Computed values

According to r²SCAN, the (111) surface of In2Ir2O7 (Fd-3m) has an adsorption energy of O by r2SCAN of 1.134 eV, an adsorption energy of OOH by r2SCAN of 2.82 eV and an adsorption energy of O less that of OOH by r2SCAN of -1.68 eV.

According to r²SCAN+rVV10, LiCuInGaTe4 (I-4) has a magnetic moment of 0.00 μB per atom.

At the G0W0@r²SCAN level, BiScS3 (Pnma) (against: Si) shows a calculated band gap by G0W0 of 2.37 eV.

At the r²SCAN, against HSE06's band edges level, N_i in Zr3SnO8 (P-43m) shows a defect's donor level, below the conduction-band bottom of 3.62 eV, a defect's acceptor level, above the valence-band top of 2.36 eV and a defect's deepest level, from the nearer band edge of 2.36 eV.

At the optB86b-vdW level, Sr2CuN2 (I4/mmm) shows a volume of 18.1 Å³ per atom.

According to r²SCAN+rVV10, KYSe2 (R-3m) has a formation energy of -2.06 eV per atom.

At the r²SCAN level, PmMn2O6 (P-31m) shows a bulk modulus of 165 GPa.

According to r²SCAN, against HSE06's band edges, interstitial Be in Zn2Ti3O8 (P63mc) has a defect's deepest level, from the nearer band edge of 0.68 eV.

According to GGA-PBEsol, Tb2NiRh2 (Cmce) has a density of 10.50 g/cm³, an energy above competing phases of 52 meV/atom and a states at Fermi level of 0.54 per eV per atom.

At the r²SCAN level, the (01-18) surface of ZnGaPS (R3m) shows a surface energy of 0.73 J/m².

At the r²SCAN+rVV10 level, AlTaCl8 (Cmcm) shows a calculated band gap of 2.97 eV.

According to r²SCAN, Ba2IrO5 (Pnma) has a calculated least direct gap of 0.91 eV and a calculated band gap with spin-orbit coupling of 0.63 eV.

According to r²SCAN+rVV10, Na4CoO3 (Cc) has a volume of 14.2 Å³ per atom. When it is measured, the volume is 14.67 Å³/atom (diffraction).

According to r²SCAN+rVV10, Ti3GeO8 (Cmmm) has a shear modulus of 125 GPa and a Young's modulus of 320 GPa.

According to r²SCAN, the (210) surface of WFeB (Pnma) has a work function of 4.94 eV.

At the RPBE level, the HfSiSe (001) surface (P4/nmm) (remark: on (001), next to Hf and Se) shows a barrier to splitting gaseous H2 in RPBE of 2.40 eV, a transition-state energy for splitting H2 in RPBE of 2.40 eV and an energy of H2's fragments side by side in RPBE of 2.15 eV.